Computed values

According to r²SCAN, Co2Sn2Ge in Pmma has a computed band-gap energy of 0.00 eV.
According to GW (G₀W₀@r²SCAN), TiGeF₈ in R3̄, #148 (start: r²SCAN) has a computed band-gap energy of 8.12 eV.
At the r²SCAN+U+rVV10 level, Mg2GeSiO6 in I212121 (no spin) shows a computed band-gap energy of 4.33 eV.
According to HSE, NaNO3 in P4332 has a computed band-gap energy of 5.90 eV.
At the HSE level, Ca₂PdRhF₈ in C2/m, #12 shows a computed band-gap energy of 2.55 eV.
At the r²SCAN level, Ni₂Fe₃Te₃ in Cmcm, #63 shows a computed band-gap energy of 0.00 eV.
According to r²SCAN+rVV10, MgGeBi2 in I-42d has a computed band-gap energy of 0.00 eV.
According to HSE06+D3, PdTe₂O₅ in P4̄2₁m, #113 has a computed band-gap energy of 3.13 eV.
According to r²SCAN, Co3C2 in P-3m1 has a computed band-gap energy of 0.00 eV.
According to HSE, KCuS in Cmcm, #63 has a computed band-gap energy of 2.61 eV.
According to GGA-PBEsol, Ni₃Pd₂ in R3̄m, #166 has a computed band-gap energy of 0.00 eV.
According to r²SCAN+U, spinel cobalt ferrite has a computed band-gap energy of 0.94 eV.
At the HSE level, Cs₂HgO₂ in I4/mmm, #139 shows a computed band-gap energy of 3.51 eV.
At the r²SCAN+rVV10 level, SnO₂(N₂O₄) in P2₁/c, #14 shows a computed band-gap energy of 3.05 eV.
At the r²SCAN level, LiMgGaAlPbBi in P1̄, #2 shows a computed band-gap energy of 0.00 eV.
According to r²SCAN, Sc₄N in I4̄3m, #217 has a computed band-gap energy of 0.00 eV.
Experiment gives NaSnAs (P63mc) a band gap of 0.65 eV (powder, diffuse reflectance). According to HSE06 with spin-orbit coupling, NaSnAs in P63mc has a computed band-gap energy of 0.57 eV.
At the r²SCAN level, In₂HfO₅ in P2₁/c, #14 shows a computed band-gap energy of 2.54 eV.
According to r²SCAN+rVV10, Zn₃O₂Se in P3, #143 has a computed band-gap energy of 0.31 eV.
According to HSE, Y₅Bi₃ in P6₃/mcm, #193 has a computed band-gap energy of 0.00 eV.
According to r²SCAN+rVV10, Sc₄Ge₄NO₂F₂₇ in P1, #1 has a computed band-gap energy of 1.54 eV.
At the r²SCAN level, Ga₅RuO₄ in P4̄2m, #111 shows a computed band-gap energy of 0.00 eV.
According to r²SCAN, Ta₃N₄ in I4̄m2, #119 has a computed band-gap energy of 0.00 eV.
According to HSE, AlMoO4 in Cmmm has a computed band-gap energy of 1.68 eV.